tetragonal CaTiO3 (211); r²SCAN; surface energy γ: 1.2 J/m^2
TiW3 (Immm); r²SCAN; volume per atom: 16 Å³ per atom
CuAl2-type Ta2Ni (I4/mcm), (112) surface, no spin; r²SCAN; surface energy γ: 2.9 J/m^2
Zn5SeS4 (I-4); HSE06+D3; volume per atom: 20 Å³ per atom
MgIr2Si2 (I4/mmm); r²SCAN; bulk modulus B: 179 GPa
La3GaGe3 (Imm2); r²SCAN; net magnetization: 0.1 Bohr magnetons per atom
Y3InO6 (R-3); Boltzmann equation in r2SCAN; off-diagonal fraction κOD/κL at 300 K (BTE, r2SCAN): 4.37 %; κL,max/κL,min at 300 K (r2SCAN, BTE): 1.07; lowest principal lattice thermal conductivity at 300 K from the phonon Boltzmann equation with r2SCAN force constants: 11.78 W/mK; average phonon broadening relative to mode frequency at 300 K from the BTE with the r2SCAN functional: 1.46 %; directionally averaged lattice thermal conductivity κL at 300 K from the r2SCAN phonon BTE: 12.30 W/mK; direction-averaged κL (r2SCAN, 300 K, 20 nm grains): 3.73 W/mK
wurtzite CdO (P6_3mc); HSE06; calculated direct band gap: 1.10 eV; calculated SOC-corrected band gap: 1.08 eV; density ρ: 6.54 g/cm³; energy relative to competing phases: 15 meV per atom [expt.: CdO (Fm-3m): optical gap 2.3 eV; CdO (cubic, Fm-3m): density 8150 kg/m³ (298 K); CdO (rock salt, Fm-3m): smallest direct gap 2.3 eV]
cubic perovskite BaNbO3 (Pm-3m); r²SCAN; energy width ΔE of the transparent range above the lowest plasmon resonance: 0.57 eV; width of the spectral range with hyperbolic behavior: 0.00 eV; C*: 77; color coordinate L*: 49; colour coordinate a*: 69; CIELAB b*: 33
211 MAX phase Ta2AlC; r²SCAN; volume per atom: 14 Å³ per atom
Cu6Mn9O20 (C2/m); r2SCAN+U (remark: the magnetic order is undecided); maximum local magnetic moment: 3.47 μ_B; μ0M: 0.93 T; E(lowest non-FM order) − E(FM): -10 meV per magnetic atom
Al5Sb3Te3 (13-1) (Cm); r²SCAN; surface energy γ: 0.6 J/m^2
ScNbGaC (P-6m2); r²SCAN; density ρ: 5.90 g/cm³; energy relative to competing phases: 41 meV per atom; cohesive energy: 5.90 eV per atom; total density of states (TDOS) at EF: 0.32 per eV per atom
MgZn3Te4 (P-43m); HSE06; calculated electronic band gap: 2.4 eV [expt.: MgZn3Te4 (alloy, F-43m): band gap 2.4 eV (UV-vis-NIR transmittance)]
V5GaC2 (010) (Immm); r2SCAN+rVV10; surface energy γ: 3.1 J/m^2
Ta4C3 (R3m), (0001) surface; r²SCAN; surface energy γ: 2.8 J/m^2
GeSbTe3 (R3m); r2SCAN+rVV10; elastic shear modulus: 11 GPa; tensile modulus: 29 GPa
BeCdSn2P4 (I-4); QSGW; smallest direct gap from quasiparticle self-consistent GW: 1.82 eV
weberite-type Ba2U2O7; r²SCAN; bulk modulus B: 112 GPa
GeO (P2_12_12_1); Boltzmann equation in the hybrid HSE06; off-diagonal share of the lattice thermal conductivity at 300 K in an HSE06 BTE calculation: 8.86 %; κL,max/κL,min at 300 K (HSE06, BTE): 1.06; lowest directional lattice thermal conductivity at 300 K from the Boltzmann transport equation with HSE06: 2.68 W/mK; average phonon linewidth as a percentage of frequency at 300 K from a BTE calculation at the HSE06 level: 2.72 %; orientationally averaged κph at T = 300 K from the BTE with HSE06 force constants: 2.75 W/mK; average lattice thermal conductivity at 300 K for a grain size of 20 nm (HSE06): 1.56 W/mK
In4S (210) (I4/m); r2SCAN+rVV10; work function φ: 4.3 eV
alpha-SrUO4; Boltzmann equation in r2SCAN; off-diagonal fraction κOD/κL at 300 K (BTE, r2SCAN): 3.09 %; κph anisotropy (most conductive over least conductive direction) at T = 300 K in r2SCAN: 1.02; lowest directional κL at 300 K (r2SCAN): 8.00 W/mK; mean relative phonon linewidth at 300 K (r2SCAN): 1.9 %; directionally averaged lattice thermal conductivity κL at 300 K from the r2SCAN phonon BTE: 8.11 W/mK
CaSnO3 (R-3), temperature: 300; r²SCAN; phonon thermal conductivity κph in the direction where it is highest, from the Boltzmann equation with r2SCAN at 300 K: 13.82 W/mK; r2SCAN-BTE orientationally averaged lattice thermal conductivity at 300 K in the isotopically pure limit: 12.57 W/mK; 4ph scattering rate Γ_4ph normalised by the total rate for heat-carrying modes at 300 K (BTE with r2SCAN force constants): 3.2 %; Λ50 at 300 K (phonon BTE, r2SCAN): 73.9 nm; aa component of the lattice thermal conductivity tensor at 300 K (BTE with r2SCAN force constants): 13.82 W/mK; lattice thermal conductivity along the b axis at 300 K (BTE, r2SCAN): 13.82 W/mK [expt.: CaSnO3 (Pnma): thermal conductivity 0.0333 W/(cm K), or 3.33 W/(m K) (338.6 K, specimen density 5.08 g/cm3, 0.57% water absorption)]
Y2TeSe2 (Immm); AMSET without the carriers' screening of phonons (r2SCAN's bands fitted to HSE06's, with spin-orbit coupling); μh (AMSET, 600 K): 12 cm²/Vs; p-type PF_max (AMSET, 600 K): 6.9 μW/(cm K²); Seebeck coefficient calculated with AMSET at 600 K and a hole concentration of 10¹⁹ cm⁻³: 360 μV/K; peak p-type ZT at 600 K with an assumed lattice thermal conductivity: 0.31; μh (AMSET, 600 K, second-best axis): 13 cm²/Vs; polar optical phonon scattering rate of holes in the pure crystal at 600 K: 246.4 per ps
AgIn5Se8 (P-42m); r2SCAN with independent particles and HSE06's gap, at long wavelengths; independent-particle birefringence Δn in the long-wavelength limit: 0.034; independent-particle refractive index in the long-wavelength limit: 2.66
Gd3AuO6 (P-1); HSE06; calculated direct band gap: 3.53 eV
Zr4NiRu3 (Im-3m), gap: HSE06, wavelength: 365, period: 100, width: 30, height: 150; Meep, on r2SCAN; polarization extinction ratio (PER) of the wire grid at 365 nm: 45.1 dB; wire grid polarizer transmission (365 nm): 61 %
Sc2TeO6 (P321); Meep, on r2SCAN with the gap of HSE06; polarization extinction ratio (PER) of the wire grid at 193 nm: 8.4 dB; wire grid polarizer transmission (193 nm): 53 %
YPtBi (F-43m); G0W0@r2SCAN; G0W0 electron inelastic mean free path at 5 eV: 2.1 nm
Tb2Co3Ge5 (Ibam); r²SCAN; avg. imaginary dielectric constant from band-to-band transitions (800–2500 nm): 28.1; volume-normalized absorption cross-section of a small spherical particle in water, averaged over λ = 700–1350 nm: 6.1 μm² per μm³; volume-normalized absorption cross-section of a small spherical particle in water, averaged over λ = 400–700 nm: 11.7 μm² per μm³
MgHg2Se3 (Imm2), start: r²SCAN; GW (G0W0@r2SCAN); calculated electronic band gap: 1.1 eV
HgBiAs (R3m); r²SCAN; middle principal plasma frequency normalised by the highest: 1; planar-surface αs: 52 %; T_vis (daylight, 10 nm thick film): 16 %; quasi-static Q_LSPR (−ε1/ε2) at 633 nm: 0.00; optical reflectivity at a wavelength of 633 nm: 49 %; 633 nm reflectivity contrast between light polarizations: 7 points